C26H18Se2 (P-1): calculated and measured properties

Volume: measured: 11.06 Å³/atom (292 K, diffraction) | calculated: HSE06+D3 10.75 Å³/atom; r²SCAN+D3(BJ) 10.39 Å³/atom